| Formula | Space group | Case | Method | Result | measured |
|---|---|---|---|---|---|
| In2LuAlS6 | R3 | on the lattice of Y2LuAlS6 | LDA | theoretical band gap 1.4 eV | - |
| Nb2Se | P4/nmm | - | rev-vdW-DF2 | volume 19 Å³ per atom | Nb2Se (C2/m): volume = 18.51 Å³/atom (diffraction) |
| Ta8MnMo | P-1 | - | TM | volume 17 Å³ per atom | - |
| SrTaP2O8 | C2/m | +1% biaxial strain in the (001) plane | r2SCAN | theoretical band gap 0.0 eV | - |